* CdS (R3m, no. 160): HSE a 4.167 Å, c 30.52 Å, density ρ 4.705 g/cm^3, average nearest-neighbor distance ⟨d$_{NN}$⟩ 2.548 Å, shortest center-to-vertex distance in the S coordination polyhedron 2.547 Å, longest S–neighbour distance in the first coordination sphere 2.553 Å; vs expt.: CdS (wurtzite, zincblende): density 4.82 g/cm³ (300 K)
* CaCrCoC2 (I-4m2), spins up-up-down: GGA-PBEsol a 3.487 Å, c 9.830 Å, density ρ 4.862 g/cm^3, average nearest-neighbor distance ⟨d$_{NN}$⟩ 2.130 Å
* Mn$_{4}$SnSe$_{8}$ (R-3m, no. 166), spin-restricted: r²SCAN a 6.815 Å, c 21.04 Å, density ρ 5.712 g/cm^3, average nearest-neighbor distance ⟨d$_{NN}$⟩ 2.450 Å
* MgZn$_{2}$O$_{3}$ (I-4m2, no. 119): GGA-PBEsol a 3.242 Å, c 13.52 Å, density ρ 4.744 g/cm^3, average nearest-neighbor distance ⟨d$_{NN}$⟩ 1.972 Å, shortest center-to-vertex distance in the Mg coordination polyhedron 1.967 Å, longest Mg–neighbour distance in the first coordination sphere 1.967 Å
* Cs$_{2}$ScCl$_{5}$ (P4/mmm, no. 123): HSE a 7.621 Å, c 5.055 Å, density ρ 2.760 g/cm^3, average nearest-neighbor distance ⟨d$_{NN}$⟩ 2.784 Å
* WCl$_{3}$Br (C2/m, no. 12): r2SCAN+D3(BJ) a 12.13 Å, unit-cell parameter b 6.606 Å, c 8.008 Å, density ρ 5.039 g/cm^3, average nearest-neighbor distance ⟨d$_{NN}$⟩ 2.380 Å, conventional-cell β 130.5 deg
* wurtz-stannite Cu$_{2}$ZnGeSe$_{4}$, ε$_{biax}$ = +0.8% in the (100) plane: r²SCAN a 7.792 Å, unit-cell parameter b 6.889 Å, c 6.555 Å, density ρ 5.484 g/cm^3, average nearest-neighbor distance ⟨d$_{NN}$⟩ 2.408 Å, shortest center-to-vertex distance in the Cu coordination polyhedron 2.403 Å; vs expt.: unstrained Cu2ZnGeSe4 (tetragonal stannite, I-42m): density 5.54 g/cm³ (calculated from X-ray cell)
* RbLaSe$_{2}$ (R-3m, no. 166): GGA-PBEsol a 4.411 Å, c 23.53 Å, density ρ 4.803 g/cm^3, average nearest-neighbor distance ⟨d$_{NN}$⟩ 3.115 Å; vs expt.: a = 4.431, c = 23.71 Å (153 K, X-ray diffraction)